Calculated properties

Compound  Symmetry  Case  Functional  Remark  Result  lab value
HfMnCoPt  Pmmm  +0.5% biaxial strain in the (001) plane  optB86b-vdW  -  net moment 0.94 μB/atom  -
AgSc2AlO5  P3m1  -  B3LYP  -  calculated band gap 1.92 eV  -
Fe2B  I4/mcm  at 4.5 GPa  PET-OMat-S (machine-learned potential)  -  volume 8.9 Å³/atom  Fe2B (I4/mcm) at ambient pressure: volume = 9.24 Å³/atom (diffraction)
C10H12N4O5S  P1  -  r²SCAN+D3(BJ)  -  energy of formation -0.41 eV/atom  -
Co5 Sb5 V4  I-4, tetragonal  -  PET-OMat-S (machine-learned potential)  -  elastic constant C44 57.53 GPa; Poisson's ratio (Hill average) 0.281; longitudinal speed of sound in a polycrystal 5.182 km/s; transverse speed of sound in a polycrystal 2.859 km/s; elastic Debye temperature 368.5 K  -
CrS2  Fmm2  -  r²SCAN+D3(BJ)  -  calculated band gap 0.58 eV  -
As1 Li1 Mn1  P4/nmm, tetragonal  -  MACE-MPA-0 (machine-learned potential)  not the ground state  volume 16.4 Å³/atom  -
Cu2 Ge1 Hg1 S4  Ama2, orthorhombic  -  WC  doubtful: it includes the strain energy of another functional's geometry  energy relative to the I-42m order 77.49 meV/atom  -